ReNbS₂Se₂ (space group P6̄m2)
functional: PET-OMat-S (machine-learned potential)
remark: doubtful: it includes the strain energy of another functional's geometry
formation energy: -0.51 eV per atom

In2SeS (space group Pmn21), -1.6% biaxial strain in the (001) plane
functional: HSE06@PBE
computed band gap: 1.66 eV

cubic ReO₃, -1% uniaxial strain along [001]
functional: DFT-PBEsol
density ρ: 7.333 g/cm3
average nearest-neighbor distance ⟨dNN⟩: 1.875 angstrom
shortest bond length from Re to its first coordination sphere: 1.865 angstrom
longest center-to-vertex distance in the Re coordination polyhedron: 1.885 angstrom
average strain perpendicular to the loading direction: 0.083 %
experimental value: unstrained ReO3 (Pm-3m): density 7.43 g/cm³

CdPbSi2O7 (space group C2)
functional: HSE06@PBE
computed minimum direct band gap: 3.251 eV

Ge₃Si (space group P4̄m2)
functional: DFT (r2SCAN)
remark: without LO-TO splitting
maximum zone-center phonon frequency (no LO-TO splitting): 403 1/cm

orthorhombic GeS, +2.4% biaxial strain in the (100) plane
functional: rev-vdW-DF2
CBM effective mass: 0.30 m₀

ZrSnO₃ (space group Pm3̄m)
functional: DFT (r2SCAN)
computed band gap: 2.10 eV

TiSi₂ (space group I4/mmm)
functional: DFT-PBEsol
cell volume per atom: 13.9 Å³ per atom
experimental value: TiSi2 (Fddd): volume 14.14 Å³/atom (diffraction)